First-principles data

DFT-LDA gives θ-TaN (P-6m2) (under 3 GPa pressure) a volume of 10.3 Å³ per atom. As measured, TaN (P-6m2) at ambient pressure has a volume of 10.78 Å³/atom (diffraction).
MACE-MPA-0+D3(BJ) (machine-learned potential) gives hexagonal ordered InSe0.25S0.75 (P-6m2) a volume of 28.0 Å³ per atom.
DFT (PBEsol) predicts that orthorhombic silver copper oxide AgCuO (Cmcm) has a volume of 13.2 Å³ per atom.
DFT-LDA gives cubic ordered Cd0.75Hg0.25Te (P-43m) a volume of 33.6 Å³ per atom.